Simulation summary

[PET-MAD-S 1.6 (machine-learned potential)] LiZnN (space group F-43m): cell volume per atom = 9.6 Å³ per atom [experiment: volume 9.67 Å³/atom (diffraction)]
[PBEsol] ordered In0.5Al0.25Ga0.25As0.5Sb0.5 (space group Pm), under biaxial strain of -3% in the (001) plane: cell volume per atom = 27.3 Å³ per atom